Calculated properties

SnSi5 (I-4m2) (+2.4% uniaxial strain parallel to [110]) was studied in DFT (r2SCAN) (remark: without LO-TO splitting), where its highest-frequency Γ mode without LO–TO splitting equals 476 1/cm.

Ba2SeTe (R-3m) was studied in DFT (r2SCAN), where its average volume per atom equals 40 Å³/atom.

Within optPBE-vdW, antiperovskite Sr3SnO (Pm-3m) (-1.6% uniaxial strain along [001]) is found to have a strain-induced change in total energy of 1.935 meV/atom and a uniaxial stress (tension positive) of -1.398 GPa.

A15 Cr3Pt (at 1.5 gigapascals) was studied in PET-MAD-S 1.6 (machine-learned potential), where its average volume per atom equals 12 Å³/atom. When Cr3Pt (Pm-3n) at ambient pressure is measured, the volume is 13.03 Å³/atom (diffraction).

Zn6S5Se (P31m) was studied in hybrid DFT (HSE06), where its calculated Eg (direct) equals 3.257 eV.

InGa3Te3S (P3m1) ((0001) in-plane biaxial strain of +2%) was studied in r2SCAN+D3(BJ), where its lattice strain Δd/d0 of the (0001) planes equals -1.239 %.

Within PET-OMAD-S (machine-learned potential), Ti2TaW5 (C2/m) ((001) in-plane biaxial strain of +4.5%) is found to have an average volume per atom of 17 Å³/atom.

Ba2Ag2SeTeF2 (P4mm) (+1.5% biaxial strain in the (100) plane) was studied in PBEsol+D3(BJ), where its calculated E_gap equals 1.3 eV.

Within DFT (r2SCAN), Sn2Cd3STe4 (R3m) is found to have a reciprocal of the direction-averaged inverse hole effective mass of 0.469 m_e.

Within SG4, CaBi2ZrO6 (R-3) (remark: without LO-TO splitting) is found to have a highest-frequency Γ mode without LO–TO splitting of 650 1/cm.

Ba2SrSnO (P4/mmm) was studied in DFT (r2SCAN), where its E_form equals -1.6 eV atom⁻¹.

Within MS-PBEl, K2Li2SeTe (P4mm) is found to have a me* of 0.31 m_e.

Within DFT (PBEsol), Ga5P3As2 (Cm) (at 1 gigapascals) is found to have a largest P–ligand distance in the first coordination shell of 2.360 Å and a (V − V0)/V0 of -1.224 %.

Within SevenNet-0 (machine-learned potential), V2Ni2PtPd (Pmm2) is found to have an E_form of -0.3 eV atom⁻¹.

Within PET-MAD-S 1.6 (machine-learned potential), CsInI2 (R-3m) is found to have an average volume per atom of 49 Å³/atom.

Rh3Al5 (Fmm2) was studied in hybrid DFT (HSE06) (remark: doubtful: it includes the strain energy of another functional's geometry), where its E_form equals -0.9 eV atom⁻¹.